According to r²SCAN, Th5GeAs4 (space group Immm) has a volume of 27.4 Å³ per atom.

At the r²SCAN level, calcium nitride hydride (space group Fd-3m, cubic) shows a volume of 15.9 Å³ per atom. When it is measured, the volume is 16.28 Å³/atom (293 K, diffraction).

At the PBEsol level, Y2CoSi2 (space group C2/m) shows a volume of 18.2 Å³ per atom.

At the r²SCAN+rVV10 level, zinc arsenate (space group P21/c, monoclinic) shows a volume of 12.1 Å³ per atom. Experiment gives it a volume of 11.87 Å³/atom (diffraction).